Calculated properties

| Crystal | Space group | Case | Method | Remark | Result | measured |
|---|---|---|---|---|---|---|
| ThAl2 | P6/mmm | (11-22) slab | LDA | - | surface energy per unit area 1.58 J/m2 | - |
| Mg8ZnBe7Te16 | I-4 | (114) slab | r²SCAN | - | surface energy per unit area 0.37 J/m2 | - |
| AgIn3As2Se2 | P-4m2 | (001) slab | r2SCAN+rVV10 | - | surface energy per unit area 0.31 J/m2 | - |
| cubic Nb3Sn | - | (100) slab | r²SCAN | on (100), with the saddle 0.57 eV below the gas | DFT-r2SCAN reaction barrier for H2O dissociation starting from the free molecule and clean surface 0.00 eV | - |
| ordered Mg0.5Zn0.5O | Pna21 | - | HSE06 | - | computed band gap 3.92 eV | Mg0.5Zn0.5O (alloy): band gap = 4.5 eV (film) |
| Sc4N3 | R-3m | - | r²SCAN | - | shear modulus 89 GPa; modulus of elasticity 221 GPa | - |
| In2SbSe | P4/mmm | face: (0 0 1) | r²SCAN | - | mean surface energy of the equilibrium morphology 0.30 J/m2; surface area fraction of the dominant form on the equilibrium crystal shape 70 %; particle flatness (Wulff model) 1; crystal elongation from the Wulff construction 1.32; energy of formation for a particle 5 nanometres in size -0.284 eV atom⁻¹; {001} Wulff area fraction 21.3 % | - |
| Zn3CrN4 | Pmn21 | - | r²SCAN | - | density ρ 5.60 g/cm^3; decomposition energy ΔEd (compound minus competing phases) -36 meV per atom; cohesive energy of the solid 3.65 eV atom⁻¹ | - |
| CdGaSbTe | R3m | - | HSE06 with spin-orbit coupling where it matters, averaged at 300 K, over all directions | - | ⟨mh*⟩ (HSE06) 0.23 m₀ | - |
| Tb3Co2Ge4 | C2/m | (100) slab | r²SCAN | - | surface energy per unit area 1.32 J/m2 | - |
| Sr8Pd23RuO32 | I-4m2 | - | r²SCAN | the magnetic order is undecided | largest local moment 1.11 μ_B; saturation magnetization 0.03 T; spin polarization ratio at the Fermi energy (absolute value) 19 %; energetic preference for ferromagnetism over the lowest-lying alternative ordering -2 meV per magnetic atom | - |
| LiAuAl | P-6m2 | - | r²SCAN | - | magnetic moment per atom 0.00 μB/atom | - |
| CaZrV2O8 | I-4m2 | - | r²SCAN | - | magnetic moment per atom 0.00 μB/atom | - |
| chalcopyrite BeSnAs2 | - | - | the study of doping limits (r2SCAN+rVV10, against HSE06's band edges) | - | n-type Fermi-level pinning position below the conduction band edge 0.12 eV; p-type doping limit relative to the valence band maximum -0.40 eV; higher of the two doping limits, each measured into the gap from its band edge 0.12 eV | - |
| Hf4ZrN5 | I4/m | - | PBEsol | - | volume 11.5 A^3/atom | - |
| orthorhombic LiInS2 | - | - | r²SCAN | - | minimum swap energy ΔE_swap over pairs of unlike atoms 1.22 eV | - |
| CaY3 | P-6m2 | - | r²SCAN | - | formation energy per atom 0.04 eV atom⁻¹ | - |
| Mg3Au | P63/mmc | - | r²SCAN | - | formation energy per atom -0.42 eV atom⁻¹ | - |
| CoPtO2 delafossite | - | (01-12) slab | RPBE | - | RPBE adsorption energy of O 2.02 eV; RPBE adsorption energy of Cl -0.19 eV; RPBE adsorption energy of O relative to that of Cl 2.21 eV | - |
| Ca2Pt2Ge | C2/c | (110) slab | r²SCAN | - | surface energy per unit area 1.00 J/m2 | - |
| Ho2CuSi3 | Fmmm | - | r²SCAN | - | density ρ 7.23 g/cm^3; decomposition energy ΔEd (compound minus competing phases) -41 meV per atom; DOS(EF) 0.25 per eV per atom | - |
| Ir4CuB3 | Pmmm | (016) slab | r²SCAN | - | surface energy per unit area 2.25 J/m2 | - |
| Ag3NSeO3 | R3c | - | r²SCAN | - | formation energy per atom -0.10 eV atom⁻¹ | - |
| Sc3S2 | R-3m | - | r2SCAN+rVV10 | - | formation energy per atom -1.72 eV atom⁻¹ | - |
| Sr2VO4Cl | Pbcm | - | G0W0 with the Bethe-Salpeter equation (from r2SCAN) | - | computed optical gap E_opt from G_0W_0 plus the Bethe-Salpeter equation 4.37 eV; G0W0-BSE energy of the first direct exciton 4.37 eV; computed binding energy of the exciton associated with the optical gap 2.18 eV | - |
| tetragonal Mo5Si3 | I4/mcm | - | PBEsol | - | shear modulus 130 GPa; modulus of elasticity 335 GPa | shear modulus = 126 GPa (single crystal, average of single-crystal elastic constants), Young's modulus = 323 GPa (single crystal, average of single-crystal elastic constants) |
| η-Hf3N2 | R-3m | neutral missing nitrogen atom (VN) | r2SCAN with the RPA's correction | - | energy to create a vacancy of the most electronegative constituent (RPA-corrected) 3.87 eV | - |
| K2Si4O9 | P-1 | - | DD-RSH-CAM | - | computed band gap 9.46 eV | - |
| RbCu3S2 | C2/m | - | r2SCAN+rVV10 | - | magnetic moment per atom 0.00 μB/atom | - |
| Sr7Ti6Ir2NbO24 | P1 | - | r²SCAN | the magnetic order is undecided | magnetic moment per atom 0.03 μB/atom | - |
| Ag18Bi5RuSe18 | P1 | - | r2SCAN+rVV10 | - | density ρ 7.72 g/cm^3; decomposition energy ΔEd (compound minus competing phases) 104 meV per atom; cohesive energy of the solid 3.12 eV atom⁻¹; DOS(EF) 0.00 per eV per atom | - |
| ordered Sn0.5Ge0.5O2 | Cmmm | interstitial iron atom (Fe(i)) | r2SCAN, against HSE06's band edges | - | deepest defect transition level, from the nearer of the VBM and CBM 1.21 eV | - |